Calculated properties

Crystal  Symmetry  System  measured  Functional  Remark  Result
ZnSn2F6  #71  -  -  HSE06@PBE  -  theoretical band gap E_g 4.15 eV
ordered Hf0.5Ti0.5O2  #12  -  Hf0.5Ti0.5O2 (orthorhombic, Pbcn): optical gap 3.42 eV (film, annealed, indirect allowed transition, XPS Hf:Ti 0.38:0.62, optical absorption)  PBE  -  theoretical band gap E_g 2.74 eV
PbTaCSn  #156  -  -  PBE  -  heat of formation 0.71 eV per atom
Al4In2N5P  #156  -0.5% biaxial strain in the (0001) plane  -  PET-MAD-S 1.6 (machine-learned potential)  -  strain energy 0.587 meV/atom; ⟨σ_∥⟩ (tension positive) -1.411 GPa
ordered Cd0.2Zn0.8Te  #119  -0.5% uniaxial strain along [001]  -  LDA  -  volume 28.2 Å3/atom
rock-salt CaSe  Fm-3m  -  smallest direct gap 4.9 eV (NaCl structure, 2 K, at X)  GW (G0W0 from PBE)  -  theoretical minimum direct band gap 4.404 eV
Ba3BPO7  P63mc  +0.75% uniaxial strain along [0001]  -  r2SCAN  -  strain energy 0.225 meV/atom; applied uniaxial stress (σ > 0 for tension) 0.823 GPa
ordered Zr1.5Ti0.5NbN3  #6  +2% uniaxial strain along [100]  -  PBE  -  volume 11.4 Å3/atom
NiPt2Co6Fe5  #99  -  -  PET-OMat-S (machine-learned potential)  -  volume 12.0 Å3/atom
Mo3SnS8  -  sheet  -  PBE+D3(BJ)  -  mean distance to the closest neighbouring atom 2.413 Å; thickness d from the bottommost to the topmost atom 8.921 Å; lattice constant a 3.300 Å; lattice parameter b 6.025 Å; S-site bond distance averaged over the first neighbor shell 2.621 Å
zinc-blende CdTe  -  -  volume 34.01 Å³/atom (diffraction)  PW91  -  volume 36.3 Å3/atom
Mg4Sb2O  I4/mmm  -  -  HSE06@PBE  -  theoretical band gap E_g 0.66 eV
Ga2InScO6  #146  -  -  LDA  -  heat of formation -2.45 eV per atom
ordered W0.5Mo0.5S1.75Se0.25  #156  +2% biaxial strain in the (0001) plane, other dimensions held  -  r2SCAN  -  theoretical minimum direct band gap 0.877 eV
ordered ScIn0.5Ga0.5O3  #146  +0.5% biaxial strain in the (0001) plane  -  PBE  -  strain energy 0.558 meV/atom; ⟨σ_∥⟩ (tension positive) 1.672 GPa
w-BN  -  -  BN (hexagonal, P63/mmc): highest zone-centre phonon 1370 cm⁻¹ (Lorentz oscillator parameters from literature infrared data)  r2SCAN  without LO-TO splitting  highest phonon wavenumber at q = 0 (without LO–TO splitting) 1142 cm⁻¹
SnMnO3  #161  -  -  LDA  doubtful: it includes the strain energy of another functional's geometry  heat of formation -1.74 eV per atom
Co2Rh2Ru2TiTa  #47  +2.4% biaxial strain in the (001) plane, other dimensions held  -  optB88-vdW  -  theoretical band gap E_g 0.00 eV
ordered Sn0.5Si0.25Ge0.25Se2  -  two-dimensional (2D) nanosheet, +4.8% biaxial strain in its plane  -  PBE  doubtful: the gap is so narrow that the bands may be inverted  direction-averaged hole mass m_h (harmonic mean) 0.551 mₑ
ordered MoS1.75Se0.25  #156  at 2 GPa  -  GLLB-SC  -  electron effective mass m* 0.60 mₑ
CrMoS4  #187  +1.2% biaxial strain in the (0001) plane  -  LDA  -  theoretical band gap E_g 0.00 eV
FeSb2  #58  started as Pnn2  formation enthalpy -15.1 kJ/mol (298 K)  r2SCAN  doubtful: it includes the strain energy of another functional's geometry  heat of formation 0.15 eV per atom
WSeTe  #186  -  -  HSE06@PBE  -  theoretical band gap E_g 1.08 eV
Sn5GeSi10  P2  +1% biaxial strain in the (100) plane  -  GFN1-xTB (tight binding)  -  strain energy 1.388 meV/atom; ⟨σ_∥⟩ (tension positive) 0.895 GPa